Computed values

When Eu3AsN [Pm-3m] is calculated with r2SCAN, the elastic shear modulus is 38 GPa and the E is 94 GPa.
When ZnSc2S4 [Fd-3m] (gap: G0W0, wavelength: 589, thickness: 500) is calculated with an independent-particle absorption spectrum (r2SCAN+rVV10, shifted to G0W0's gap), the computed blueshift of the optical absorption onset from the electronic band gap is 1.06 eV, the index of refraction at 589 nm is 2.63 and the optical birefringence at 589 nm is 0.000.
When F6SnTl2 [P-3m1] is calculated with r2SCAN, the ρ is 7.02 g/cm3, the E_hull (compound itself excluded from the hull) is -56 meV/atom and the atomisation energy per atom is 3.88 eV atom⁻¹.
When CrPtSb [F-43m] is calculated with PBE, the formation energy from the elements is -0.14 eV atom⁻¹.
When NO2V3 [P4/mmm] is calculated with PBE, the bulk modulus B is 264 GPa.
We ran r2SCAN+rVV10 on CsHgBrCl2 [P4/mbm] and found that its ρ is 5.05 g/cm3, its E_hull (compound itself excluded from the hull) is 9 meV/atom and its atomisation energy per atom is 2.51 eV atom⁻¹.
When Ni2Te [P4/nmm] is calculated with PBE, the magnetic moment per atom is 0.00 Bohr magnetons per atom.
When ordered CoTe0.5Se0.5 [P-6m2] is calculated with r2SCAN+rVV10, the formation energy from the elements is -0.13 eV atom⁻¹.
When NaOH (caustic soda) [R-3] is calculated with PBE, the V/N is 14.3 Å3/atom. Measurements on NaOH (P21/m) find a volume of 10.98 Å³/atom (diffraction).
When Ag2TeI6 [Fdd2] is calculated with r2SCAN, the formation energy from the elements is -0.20 eV atom⁻¹.
We ran HSE06 on K2GeTeO6 [P-31c] and found that its computed minimum vertical gap between the valence and conduction bands is 4.96 eV.
We ran r2SCAN on Sr3Fe2O5I2 [I4/mmm] and found that its ρ is 5.15 g/cm3, its E_hull (compound itself excluded from the hull) is -6 meV/atom and its atomisation energy per atom is 4.91 eV atom⁻¹.
We ran r2SCAN on Eu3Pb [Pm-3m] and found that its maximum magnetic moment on an individual atom is 7.10 μ_B, its saturation magnetisation μ_0M_s is 1.93 T, its unsigned degree of spin polarisation at EF is 48 % and its ferromagnetic stabilization energy relative to the lowest competing magnetic order is 19 meV per magnetic atom.
We ran r2SCAN on NaGaBr2Cl2 [Fmm2] and found that its V/N is 31.3 Å3/atom.
When CuFe2O4 (cupric ferrite) [P21/m] is calculated with r2SCAN+rVV10, the V/N is 10.5 Å3/atom.
We ran r2SCAN on HgO3V [C2/m] and found that its bulk modulus B is 48 GPa.
When Mn2As (dimanganese arsenide) [P4/nmm] is calculated with r2SCAN, the ρ is 6.52 g/cm3, the E_hull (compound itself excluded from the hull) is -20 meV/atom, the atomisation energy per atom is 3.47 eV atom⁻¹ and the density of states at the Fermi level is 0.42 per eV per atom.
When F5FeK2 [Pnma] is calculated with r2SCAN+U, the magnetic moment per atom is 0.00 Bohr magnetons per atom.
When CoCsO2 [Fmmm] is calculated with r2SCAN+U, the ρ is 4.28 g/cm3 and the E_hull (compound itself excluded from the hull) is 33 meV/atom.
We ran r2SCAN+rVV10 on hexagonal HgO [P3121] and found that its ρ is 11.21 g/cm3, its E_hull (compound itself excluded from the hull) is -413 meV/atom and its atomisation energy per atom is 2.24 eV atom⁻¹. Experiment gives HgO (P3121) a density of 11.14 g/cm³ (trigonal). Experiment gives HgO (Pnma) a cohesive energy of 401.32 kJ/mol (enthalpy of atomisation at 298.15 K).
We ran AFQMC on cohesion (with the RPA's size correction) on zinc-blende copper monoiodide and found that its AFQMC cohesive energy is 2.85 eV atom⁻¹ and its correlation fraction of the cohesive energy (E_coh^corr/E_coh) is 51 %. Experimentally, it has a cohesive energy of 123 kcal/mol, or 2.67 eV per atom.
We ran r2SCAN+rVV10 on B6Hg4O11 [Cm] and found that its magnetic moment per atom is 0.00 Bohr magnetons per atom.
When IrSi3BAs4 [P1] (start: r²SCAN) is calculated with GW (G0W0@r2SCAN), the computed band gap is 2.28 eV.
We ran r2SCAN+rVV10 on Ca3BiO3I3 [P21/m] and found that its V/N is 25.6 Å3/atom.
When GaMn5Ni2Zn2 [C2/m] is calculated with r2SCAN, the computed band gap is 0.00 eV.
We ran r2SCAN+rVV10 on BeH4O4Sr [P21] and found that its V/N is 8.7 Å3/atom. Measurements on BeH4O4Sr (I41/acd) find a volume of 9.79 Å³/atom (293 K, diffraction).
We ran r2SCAN+U on perovskite CrMn2O6Sb and found that its ρ is 5.92 g/cm3 and its E_hull (compound itself excluded from the hull) is 20 meV/atom.
We ran HSE06 on SrCaSbH [Cmcm] and found that its magnetic moment per atom is 0.00 Bohr magnetons per atom.
We ran HSE06 on TaSe2Cl2 [C2/m] and found that its computed minimum vertical gap between the valence and conduction bands is 1.27 eV.
We ran r2SCAN+rVV10 on K2NiCl6 [P-3m1] and found that its ρ is 2.67 g/cm3, its E_hull (compound itself excluded from the hull) is 54 meV/atom and its atomisation energy per atom is 3.05 eV atom⁻¹.
When BaCr2Se2 [I4/mmm] is calculated with r2SCAN, the V/N is 23.3 Å3/atom.
When ThZrCl8 [C2] is calculated with r2SCAN+rVV10, the V/N is 26.9 Å3/atom.